## AlGaHgS$_3$Se (P1), neutral Se-on-Hg antisite, 35-atom supercell
HSE06 results
theoretical maximum gap around the Fermi energy: 2.259 eV
theoretical energy of the lowest unoccupied state relative to the highest occupied state: 2.259 eV

## SnCdCu$_2$S$_2$Se$_2$ (Fmm2), Bi-on-Sn substitution, 1 of 4 replaced
LDA results
remark: doubtful: it includes the strain energy of another functional's geometry
substitutional energy: 1.22 eV

## NpAu2Ge2 (Fmmm)
PBEsol+SOC results
remark: not the ground state
magnetization M: 0.73 μ_B/atom

## Ga7AlTe4Se4 (P3m1), Ge substituting for Ga (site 5 of 7), 1 in 21
r²SCAN+rVV10 results
substitutional energy: 1.44 eV

## Co$_4$Fe$_5$ (110) (I4/mmm), slab thickness = 5.9 Å
PBEsol results
nearest-neighbor distance averaged over all atoms: 2.390 Å
geometric slab thickness excluding atomic radii: 3.941 Å
minimum interatomic distance: 2.348 Å

## tetragonal PtS
LDA results
theoretical bandgap: 0.31 eV
observed: optical gap = 0.8 eV (tetragonal, B17, polycrystal)

## orthorhombic CV$_2$ (110), slab thickness = 7.1 Å
LDA results
E$_{vac}$ − E$_F$: 3.40 eV

## RuI$_3$, isolated sheet
HSE06 results
remark: doubtful
E$_{vac}$ − E$_{CBM}$: 5.00 eV

## Pt$_2$Rh, (001) slab, approximately 12 Å thick, with Ir on the outermost Pt sites
PBEsol results
nearest-neighbor distance averaged over all atoms: 2.679 Å
distance between the outermost atomic planes: 9.616 Å
distance from a substituted site to the nearest host atom in the film: 2.643 Å

## Pb$_2$AlZr$_5$ (I4/mcm)
r2SCAN results
DOS near E$_F$ (about ±0.4 eV): 0.883 states/eV per atom

## V$_5$Si (100) (Cmmm), slab thickness = 4.1 Å
r2SCAN results
nearest-neighbor distance averaged over all atoms: 2.424 Å
geometric slab thickness excluding atomic radii: 2.519 Å
minimum interatomic distance: 2.373 Å

## Co$_4$HfGe$_6$ (I$\bar{4}$2m)
HSE06 results
remark: doubtful: it includes the strain energy of another functional's geometry
formation energy from the elements: -0.09 eV/atom

## NaCl (Immm), S-on-Cl substitution, +0.75% biaxial strain in the (110) plane, 1/16 doping
PBEsol results
total magnetic moment per cell: 0.998 μ_B
maximum local spin moment: 0.479 μ_B

## PdNiF6 (R-3), (11-20) surface, 12.3 Å film
PBEsol+U results
remark: doubtful: it includes the strain energy of another functional's geometry
surface energy γ: 0.88 J m⁻²

## GaInNi$_4$Zr$_2$ (10$\bar{1}$0) (P$\bar{3}$m1), slab thickness = 3.6 Å
r2SCAN results
E$_{vac}$ − E$_F$: 3.69 eV

## Sr$_4$O$_3$F$_2$ (010) (C2/m), slab thickness = 3.6 Å
HSE06 results
theoretical direct band gap: 3.064 eV

## Zn$_2$Cd$_3$SeTe$_2$S$_2$ (Pm)
Stillinger-Weber (force field) results
volume: 26.7 A^3/atom

## Pd$_8$As$_2$P (P$\bar{1}$)
HSE06 results
DOS near E$_F$ (about ±0.4 eV): 0.251 states/eV per atom

## In$_3$Ni$_2$ (P$\bar{3}$m1)
PBEsol results
DOS near E$_F$ (about ±0.4 eV): 0.342 states/eV per atom

## InZnCsP$_2$ (010) (C2/m), slab thickness = 8.3 Å
PBEsol results
ionisation energy: 3.76 eV

## L12 Rh$_3$Ta, Cd-on-Rh substitution, 1 of 24 replaced
HSE06 results
DOS near E$_F$ (about ±0.4 eV): 0.397 states/eV per atom

## B$_2$NP (100) (P$\bar{4}$m2), slab thickness = 13.0 Å
PBEsol results
surface energy γ: 1.29 J m⁻²

## β-NaFeO2-type SnMgN$_2$ (100), slab thickness = 14.8 Å
r2SCAN results
theoretical bandgap: 0.50 eV
observed: bulk SnMgN2 (alloy, Fm-3m): band gap = 2.3 eV

## Sn$_3$PtRh$_2$La$_3$ (P31m), neutral Sn monovacancy, 27-atom supercell
BEEF-vdW results
DOS near E$_F$ (about ±0.4 eV): 0.586 states/eV per atom